First-principles data

1. ordered Ga0.2In0.8N (No. 87): HSE06 calculated band gap Eg 1.26 eV; vs observed: Ga0.2In0.8N (alloy, P63mc): band gap 0.98 eV (film, 10 K, photoluminescence)
2. Rb2LiZrOF5 (No. 107): optPBE-vdW atomic volume 15.8 Å3/atom
3. MgCdGe4 (P2/m): GGA-PBEsol atomic volume 21.4 Å3/atom
4. TiPt2S2Se4 (No. 156): r²SCAN+D3(BJ) cell length a 3.614 Å, lattice parameter c 16.71 Å, crystallographic density Dx 7.186 g/cm^3, nearest-neighbor distance averaged over all atoms 2.472 Å, shortest Ti–X distance (X in the first shell) 2.439 Å, longest Ti bond length in the first coordination shell 2.591 Å
5. ordered Ga2Si0.5Ge1.5O7 (No. 166): SevenNet-0 (machine-learned potential) E_f -1.72 eV atom⁻¹
6. MgS (No. 136), on the lattice of MgSe: G0W0+BSE index of refraction at 589 nm (excitons included) 2.034; vs observed: unstrained MgS (Fm-3m): refractive index 2.268 (at 589 nm, 298 K)
7. Ir3Al5 (No. 10): r²SCAN DOS near EF (about ±0.2 eV) 0.259 states/eV per atom
8. CsK2Ac3Te6 (No. 12): r²SCAN (remark: doubtful) electron effective mass 0.51 m₀
9. Ti2NbN3 (I4/mmm): r²SCAN E_f -1.70 eV atom⁻¹
10. Pt5GaP (No. 123), -4.5% uniaxial strain along [110], other dimensions held: SevenNet-l3i5 (machine-learned potential) energy relative to the unstrained structure 35.26 meV per atom, uniaxial stress (tension positive) -17.76 GPa
11. MgCd2ZnSO3 (No. 6), +1.6% uniaxial strain along [010], other dimensions held: LDA calculated band gap Eg 0.40 eV
12. HfWN2 (P-6m2): RPA@r²SCAN E_f -0.72 eV atom⁻¹
13. ordered NiSn1.25Ge0.75 (No. 215), +2.4% uniaxial strain along [001]: r²SCAN (remark: doubtful) DOS near EF (about ±0.4 eV) 0.350 states/eV per atom
14. delta′-NbN (P63/mmc): GGA-PBEsol E_f -1.37 eV atom⁻¹; vs observed: NbN (phase not stated): formation enthalpy -246.86 kJ/mol, or -1.2793 eV/atom (298 K)
15. rutile WO2 (No. 136), +1% biaxial strain in the (100) plane: r²SCAN atomic volume 11.1 Å3/atom; vs observed: unstrained WO2 (P21/c): volume 11.09 Å³/atom (diffraction)
16. Zr2Zn3Si (No. 25), on the lattice of Zr2Zn3Ga: r²SCAN (remark: without LO-TO splitting) ω_max(Γ) 325 cm^-1
17. AlB2-type ZrB2: r²SCAN+rVV10 DOS near EF (about ±0.4 eV) 0.100 states/eV per atom
18. LaAu2B2C (No. 139): HSE06 atomic volume 14.5 Å3/atom
19. CrP2 (No. 187): PET-OMat-S+D3(BJ) (machine-learned potential) K0 136 GPa
20. ordered K0.5Li0.5BeBi (No. 164): mBEEF E_f -0.12 eV atom⁻¹
21. CaHfO3 (No. 63): GGA-PBEsol atomic volume 12.3 Å3/atom
22. wolframite-type ScTaO4, +1.5% biaxial strain in the (010) plane: HSE12s calculated direct band gap 6.029 eV, energy relative to the unstrained structure 5.776 meV per atom, direction-averaged in-plane stress σip (positive for tension) 5.325 GPa
23. PdNi2Al (No. 123), -0.5% uniaxial strain along [001]: EAM (force field) energy relative to the unstrained structure 0.045 meV per atom, uniaxial stress (tension positive) -0.211 GPa
24. Ga5N2As3 (No. 160), at 9 GPa: r²SCAN volume change -7.888 %
25. chalcopyrite CdSiAs2 (I-42d), +2% biaxial strain in the (100) plane: r²SCAN lowest zone-centre optic mode frequency (negative when imaginary) 52.26 cm^-1
26. ordered LiBa0.25Sr0.75P (No. 12): GGA-PBEsol calculated band gap Eg 1.07 eV
27. Ta6CN2 (No. 162): SevenNet-0 (machine-learned potential) K0 274 GPa
28. Sc3Rb2CuO6 (No. 12): GGA-PBEsol (remark: doubtful: it relaxed to a cell whose proportions differ from the given one's by over 8%) directionally averaged hole effective mass (harmonic mean) 2.376 m₀, highest zone-center phonon frequency of the computed cell 579.1 cm^-1, 50th-percentile optical transition energy 7.139 eV, ScCuO2–ScRbO2 mixing energy (R-3m endmembers as reference) 134.3 meV per atom
29. ordered Hg0.25Zn0.75S (No. 8), at 1.5 GPa: GGA-PBEsol atomic volume 20.2 Å3/atom
30. LiFeF6 (No. 148): G0W0+BSE EB of the lowest-lying direct exciton 3.719 eV, energy of the lowest optically active exciton 3.741 eV
31. ordered RbTa0.5Nb0.5O3 (No. 44), on the lattice of K2TaNbO6: GGA-PBEsol (remark: without LO-TO splitting) ω_max(Γ) 896 cm^-1
32. CaF2 (P42/mnm): LDA E_f -4.09 eV atom⁻¹; vs observed: CaF2 (Fm-3m): formation enthalpy -1215 kJ/mol, or -4.198 eV/atom (298.15 K)